Simulation summary

Compound, Symmetry, Case, Method, Remark, Result, lab value
Ba8Sn3GeP8, #1, -, DFT-PBEsol, -, calculated minimum direct band gap 0.513 eV, -
Sr3HfTiMnO9, #156, on the lattice of Ba3HfTiMnO9, mTASK, -, largest local magnetic moment (spin contribution) 3.249 μ_B, -
cubic perovskite RbCaH3, -, +2.4% biaxial strain in the (001) plane, HSE03, doubtful, average electron effective mass 0.49 m_e, -
Fe2Pd7, Fmmm, spins ferromagnetic, DFT-r2SCAN, -, calculated energy gap 0.00 eV, -
WTiSn2Se8, #12, +1% biaxial strain in the (001) plane, DFT-PBEsol, "doubtful: the average over energy may be far from the value at the Fermi level itself, and can even change the other way", "near-Fermi-level density of states (DOS, window half-width ≈ 0.4 eV) 0.470 states/eV per atom", -
AcAuTeO6, #149, on the lattice of AcCuTeO6, N12-SX, "doubtful: a missing or small moment may come from starting with too little spin, or none", calculated energy gap 0.00 eV, -
Bi8SeS5, #12, -, mBEEF, -, "near-Fermi-level density of states (DOS, window half-width ≈ 0.4 eV) 0.199 states/eV per atom", -
BaMgO2, #129, -, r2SCAN0, -, calculated energy gap 5.23 eV, -
CN6O, #62, +0.75% biaxial strain in the (001) plane, r2SCAN+D3(BJ), "doubtful: the pseudopotential, basis or grid may have caused an error", unit cell dimension a 5.411 Å; b 5.549 Å; cell parameter along the c axis 13.80 Å; theoretical density 1.796 g/cm³, "CN6O (Pnma): a = 5.431, b = 5.797, c = 13.8 Å (150 K, diffraction, on the paper's own axes)"
C11H24Cl6Ga2Te2, #2, -, r2SCAN+D3(BJ)-ATM, doubtful: the cell isn't fully relaxed, heat of formation -0.39 eV atom⁻¹, -
TiMoCo6, #187, -, DFT-r2SCAN, -, average volume per atom 11.1 A^3/atom, -
Fe2CuCo2NiGa2, #115, -, SevenNet-l3i5 (machine-learned potential), without LO-TO splitting, ω_max(Γ) 261 cm-1, -
Y2Au6Al, #12, -, DFT-r2SCAN, -, heat of formation -0.72 eV atom⁻¹, -
Ca2PH, #129, -, rSCAN, -, calculated minimum direct band gap 1.881 eV, -
CoNi3Se4, #215, "-1.5% biaxial strain in the (110) plane, other dimensions held", DFT-HSE06, doubtful, calculated energy gap 0.00 eV, -
Cu3Bi, I4/mmm, -, PET-OMat-S (machine-learned potential), without LO-TO splitting, ω_max(Γ) 164 cm-1, -
LiAlSnSe4, #82, -, PET-MAD-S 1.6 (machine-learned potential), -, wavenumber of the lowest-lying optical phonon at the Brillouin zone centre (negative if imaginary) 71.89 cm-1, -
VRhCoNi, #47, -, DFT (LDA), -, "near-Fermi-level density of states (DOS, window half-width ≈ 0.2 eV) 0.784 states/eV per atom; mean Fermi velocity ⟨vF⟩ 2.536 10⁵ m/s; spin polarization P close to the Fermi level -16.38 %; largest local magnetic moment (spin contribution) 0.486 μ_B", -
PtIr2NiGe4, Pm, -, SOGGA11, -, heat of formation -0.49 eV atom⁻¹, -
Mn5PdCo6, #65, -, MACE-MPA-0 (machine-learned potential), -, average volume per atom 12.1 A^3/atom, -
Fe2Co7Ni3, Cm, -, DFT-r2SCAN, -, average volume per atom 10.9 A^3/atom, -
MnMgGe, #107, -, SCAN+rVV10, -, "near-Fermi-level density of states (DOS, window half-width ≈ 0.2 eV) 0.608 states/eV per atom; mean Fermi velocity ⟨vF⟩ 4.742 10⁵ m/s; spin polarization P close to the Fermi level -56.11 %; largest local magnetic moment (spin contribution) 3.182 μ_B", "MnMgGe (P4/nmm): ordered moment = 2.9 μB (powder, for Mn, 2 K, neutron diffraction)"
Co10NiPtAl4, #44, -4.5% uniaxial strain along [100], EAM (force field), -, average volume per atom 12.2 A^3/atom, -
K2TeCl4Br2, #139, -, DFT-HSE06, -, average volume per atom 32.1 A^3/atom, -
Ba2Si3O8, #12, -, vdW-DF, doubtful: it includes the strain energy of another functional's geometry, heat of formation -2.79 eV atom⁻¹, "Ba2Si3O8 (P21/c): formation enthalpy = -1002.5 kcal/mol, or -3.3439 eV/atom (298 K)"
stibnite Sb2S3, Pnma, -0.75% biaxial strain in the (100) plane, HSE06+D3(BJ), -, calculated minimum direct band gap 1.953 eV, "unstrained Sb2S3 (Pnma): smallest direct gap = 1.72 eV (single crystal, optical absorption)"
Mn2CoAl3, #123, +1.5% biaxial strain in the (001) plane, DFT-PBEsol, -, total energy per atom referenced to zero strain 3.708 meV per atom; average of the two in-plane principal stresses (tension taken as positive) 2.873 GPa, -
Ti3HfSSe7, #8, -, r2SCAN+rVV10, -, calculated energy gap 0.00 eV, -
Fr3RbCu4, #47, +1% biaxial strain in the (001) plane, DFT-HSE06, -, calculated energy gap 0.00 eV, -
BeCdHgSe3, #156, on the lattice of BeCdHgS3, DFT-r2SCAN, -, calculated minimum direct band gap 0.973 eV, -
Nb2CoCu, I4/mmm, +1.5% uniaxial strain along [110], DFT-r2SCAN, -, mean ε_trans -0.430 %, -
Zr2BiN, #194, -, TM, -, "near-Fermi-level density of states (DOS, window half-width ≈ 0.2 eV) 0.486 states/eV per atom", -